We ran r²SCAN+U on Sr₃LaTi₄O₁₂ (Amm2) and found that its nearest neighbours (Ti–O) is 1.96 Å, its nearest neighbours (La–O) is 2.54 Å and its nearest neighbours (Sr–O) is 2.60 Å. When PaCrAl (C2/m) is calculated with DFT (r2SCAN), the energy of formation is -0.08 eV per atom. When Np₂Cl₈F (P-1) is calculated with r²SCAN+rVV10, the sizes of spin moments (with spin-orbit coupling, Np) is 2.21 μB and the net spin moment (with spin-orbit coupling) is 4.71 μB per formula unit. When La₂Cu₄AlSi₃ (P-4m2) is calculated with DFT (r2SCAN), the states at the Fermi level is 0.35 per eV per atom. When CeGaSe₂ (P2₁/m) is calculated with DFT (r2SCAN), the mean Bader basin volume (Ce) is 20.6 Å³, the mean Bader basin volume (Ga) is 18.4 Å³ and the mean Bader basin volume (Se) is 29.5 Å³. We ran r²SCAN+rVV10 on CdIn₄P₄S (R3m) and found that its bulk modulus is 69 GPa. We ran r²SCAN+rVV10 on Au₃Sb₂F₁₈ (P2₁/c) and found that its bulk over shear modulus is 2.71, its longitudinal sound speed is 2.68 km/s, its transverse sound speed is 1.33 km/s, its mean sound speed is 1.50 km/s, its Debye temperature is 185 K and its minimum lattice thermal conductivity is 0.51 W/(m K). When Ni25Si9 (P-3) is calculated with DFT (r2SCAN), the volume is 10.6 Å³ per atom. When La₂Zn₂Al (C2/m) is calculated with DFT (r2SCAN), the states at the Fermi level per eV per atom of its element (La 5d) is 0.90, the states at the Fermi level per eV per atom of its element (La 4f) is 0.093, the states at the Fermi level per eV per atom of its element (Zn 3d) is 0.011 and the states at the Fermi level per eV per atom of its element (Al 3p) is 0.33. We ran DFT (r2SCAN) on recoil-free γ-ray resonance absorption by iridium-193 in La₃Ir₂Cu₂Si₄ (Immm) and found that its isomer shift against Ir metal (Ir) is -0.02 mm/s. When MgCoBr₄ (C2/m) is calculated with r²SCAN+U+rVV10, the hole mass (along b) is 0.46 m_e and the hole mass (along a) is 3.4 m_e. When LaAu₆Zn₆ (Immm) is calculated with DFT (r2SCAN), the states at Fermi level with spin-orbit coupling is 0.29 per eV per atom. When Na₂AgF₄ (P2₁/c) is calculated with DFT (r2SCAN), the Neel temperature is 2.3 K, the mean field temperature is 4.3 K and the Curie Weiss temperature is -3.7 K. When Sc₄SnC₂As (P-6m2) is calculated with DFT (r2SCAN), the volume is 17.3 Å³ per atom. We ran r²SCAN+rVV10 on recoil-free γ-ray resonance absorption by antimony-121 in AgIn₄SbSe₈ (R3m) and found that its isomer shift against InSb (Sb) is -7.97 mm/s, its quadrupole coupling (Sb) is 1.98 mm/s, its field gradient Vzz (Sb) is -4.51 ×10²¹ V/m² and its field gradient's asymmetry (Sb) is 0.00. We ran DFT (r2SCAN) on Zr4NS5 (C2/m) and found that its elastic constant (C44) is 59.1 GPa, its elastic constant (C55) is 41.5 GPa, its elastic constant (C66) is 58.0 GPa, its elastic constant (C15) is 3.3 GPa, its elastic constant (C25) is -7.8 GPa and its elastic constant (C35) is -10.8 GPa. When rhombohedral BFO (R3c) is calculated with r²SCAN+U, the gap slope with pressure is -10.7 meV/GPa, the calculated gap slope with log volume is 1.15 eV, the calculated least direct gap slope with log volume is 1.55 eV, the log moment slope with log volume is 0.16 and the hydrostatic bulk modulus is 107 GPa. Experiment gives it a pressure slope of the gap of -58 meV/GPa (rhombohedral, single crystal, below 3.4 GPa, optical absorption under pressure) and a bulk modulus of 100 GPa (powder, synchrotron XRD in a diamond anvil cell at room temperature). We ran DFT (r2SCAN) on Mn₇InN₂ (P4/mmm) and found that its bulk modulus is 108 GPa. We ran DFT (r2SCAN) on Sc₂PtSi₂ (P4/mbm) and found that its mean Bader basin volume (Sc) is 11.2 Å³, its mean Bader basin volume (Pt) is 26.3 Å³ and its mean Bader basin volume (Si) is 17.5 Å³. When Ni₅Ir (C2/m) is calculated with DFT (r2SCAN), the resistivity times mean free path along worst axis is 9.50 ×10⁻¹⁶ Ω m² and the spin polarisation of current is 46 %. We ran DFT (r2SCAN) on CePaN2Se (I4mm) and found that its volume is 18.9 Å³ per atom. We ran DFT (r2SCAN) on Ca₃Ni₄Cu₄ (I-43m) and found that its mean Bader basin volume (Ca) is 14.3 Å³, its mean Bader basin volume (Ni) is 15.4 Å³ and its mean Bader basin volume (Cu) is 20.5 Å³. We ran DFT (r2SCAN) on Ra₂RhNbO₆ (Fm-3m) and found that its mean Bader basin volume (Ra) is 22.9 Å³, its mean Bader basin volume (Rh) is 11.9 Å³, its mean Bader basin volume (Nb) is 9.0 Å³ and its mean Bader basin volume (O) is 11.8 Å³. We ran DFT (r2SCAN) on YRh₄ZnGa₂ (P4/mmm) and found that its elastic constant (C11) is 269 GPa, its elastic constant (C12) is 119 GPa, its elastic constant (C13) is 132 GPa, its elastic constant (C33) is 265 GPa, its elastic constant (C44) is 69.1 GPa and its elastic constant (C66) is 84.2 GPa.